cubic BaFeO<sub>3</sub>, at 1.5 GPa / r²SCAN+SOC / density of states within about 0.2 eV of the Fermi level 0.139 states/eV per atom / largest spin moment on one atom 3.432 μB / largest orbital moment on one atom, in size 0.015 μB
In3Al3As3N2Sb (Cm) / HSE06 (remark: doubtful: it includes the strain energy of another functional's geometry) / energy of formation -0.29 eV/atom
CdZn<sub>3</sub>Se<sub>3</sub>Te (R3m, no. 160) / r2SCAN / volume 25.6 Å³/atom
V<sub>2</sub>Co<sub>3</sub> (I4/mmm, no. 139), at 8 GPa / r2SCAN / volume 11.1 Å³/atom
Ca2ZnO2ClBr (I4mm) / r2SCAN / static permittivity 13.7
beryllium arsenide (P6<sub>3</sub>/mmc, no. 194) / PBEsol / calculated band gap 0.87 eV
Be2Zn2STe3 (Pmm2) / MS-PBEl / hole mass (harmonic mean over directions) 0.311 m_e
NaSr<sub>4</sub>B<sub>3</sub>N<sub>6</sub> (Im-3m, no. 229) / HSE06 / calculated band gap 3.03 eV
ordered Sc<sub>0.75</sub>In<sub>0.25</sub>N (Pm-3m, no. 221), at 7.5 GPa / PBEsol / volume 11.1 Å³/atom
HfTiMoZn (F-43m, no. 216) / HSE06 / energy of formation -0.09 eV/atom
AuCu2Zn (I-4m2) / r2SCAN / lattice constant a 3.780 Å / lattice constant c 7.576 Å / density 11.95 g/cm³ / mean distance to the nearest neighbour 2.673 Å
Ta<sub>3</sub>Mo<sub>2</sub>WB<sub>6</sub> (C2, no. 5) / LAK (remark: doubtful: it includes the strain energy of another functional's geometry) / energy of formation -0.64 eV/atom
TiRhGe (P-62m, no. 189) / PBEsol / elastic constant C33 245.5 GPa / elastic constant C44 80.13 GPa / Poisson's ratio (Hill average) 0.335 / longitudinal speed of sound in a polycrystal 5.888 km/s / transverse speed of sound in a polycrystal 2.934 km/s / elastic Debye temperature 399.1 K
KNa<sub>2</sub>BiBr<sub>6</sub> (R3, no. 146), +1.6% biaxial strain in the (0001) plane, other dimensions held / MACE-MPA-0 (machine-learned potential) / energy relative to the unstrained cell 1.884 meV/atom / mean in-plane stress, positive in tension 0.513 GPa
RbCO<sub>3</sub> (R-3c, no. 167), -2.4% biaxial strain in the (11-20) plane / r²SCAN+SOC / volume 19.7 Å³/atom; vs experimental value: unstrained RbCO3 (P21/c): volume 15.37 Å³/atom (diffraction)
Cs<sub>2</sub>SCl<sub>4</sub>IBr (I4mm, no. 107) / PET-MAD-S 1.6 (machine-learned potential) / lowest optical phonon at the zone centre (negative if imaginary) 38.98 cm⁻¹
Nb<sub>3</sub>VC<sub>2</sub>N<sub>2</sub> (Pmm2, no. 25) / r2SCAN / lattice constant a 3.095 Å / lattice constant b 4.358 Å / lattice constant c 6.271 Å / density 7.494 g/cm³ / mean distance to the nearest neighbour 2.129 Å
ZrSi<sub>2</sub>CGe<sub>2</sub> (Imm2, no. 44), -1.5% biaxial strain in the (100) plane / HISS / density of states within about 0.2 eV of the Fermi level 0.181 states/eV per atom / mean in-plane stress, positive in tension -3.339 GPa
Ni<sub>3</sub>Zn<sub>3</sub>Si (R-3m, no. 166) / HISS / lowest optical phonon at the zone centre (negative if imaginary) 62.13 cm⁻¹
WTiN (P2/m) / r2SCAN / mean distance from the Ti site to its 3 nearest neighbours 2.069 Å
ordered Ge<sub>0.25</sub>Si<sub>0.75</sub> (R-3, no. 148), +1% uniaxial strain along [0001] / PET-OMAD-S (machine-learned potential) / volume 18.7 Å³/atom
Mg<sub>4</sub>CdZnO<sub>6</sub> (P-3m1, no. 164) / B1WC / onset of strong absorption (10 per μm) 4.673 eV / reflectance at 589 nm 8.795 % / refractive index at 589 nm 1.843 / extinction coefficient at 589 nm 0.000 / refractive index at 193 nm 1.990 / extinction coefficient at 193 nm 0.410
Nb<sub>3</sub>Ru (Fm-3m, no. 225), at 15 GPa / r2SCAN / density of states within about 0.2 eV of the Fermi level 0.505 states/eV per atom / mean Fermi velocity 5.923 10⁵ m/s
MgZnMo<sub>2</sub>N<sub>4</sub> (P-3m1, no. 164) / PBEsol / volume 9.7 Å³/atom
MgCd<sub>2</sub>PClI<sub>2</sub> (Pm, no. 6) / r2SCAN / mean distance from the P site to its 4 nearest neighbours 2.469 Å
NbSn<sub>3</sub>S<sub>2</sub>Se<sub>6</sub> (P3m1, no. 156) / r²SCAN+D3(BJ) / density 5.702 g/cm³ / mean distance to the nearest neighbour 2.670 Å / lattice constant a 3.635 Å / lattice constant c 25.12 Å / mean distance from the Sn site to its 6 nearest neighbours 2.689 Å
MgZnGeS<sub>4</sub> (I-4, no. 82), +1.2% uniaxial strain along [110] / r2SCAN (remark: without LO-TO splitting) / top optical phonon 385 cm-1
elemental bromine (R-3m, no. 166) / LDA (remark: without LO-TO splitting) / top optical phonon 258 cm-1; vs experimental value: Br (Cmce): highest zone-centre phonon 301 cm⁻¹ (Raman spectroscopy)
ordered CdSe<sub>0.5</sub>Te<sub>0.5</sub> (P3m1, no. 156) / PBEsol / lowest optical phonon at the zone centre (negative if imaginary) 28.76 cm⁻¹
Al<sub>3</sub>GaPAs<sub>2</sub>Sb (P1, no. 1) / PBEsol (remark: doubtful) / mean electron mass 0.18 m_e
FrYSe2 (R-3m) / r2SCAN / volume 33.4 Å³/atom
In<sub>3</sub>GaP<sub>2</sub>As<sub>2</sub> (Amm2, no. 38), +2.25% shear strain between [100] and [010] / PET-MAD-S 1.6 (machine-learned potential) / lowest optical phonon at the zone centre (negative if imaginary) 47.19 cm⁻¹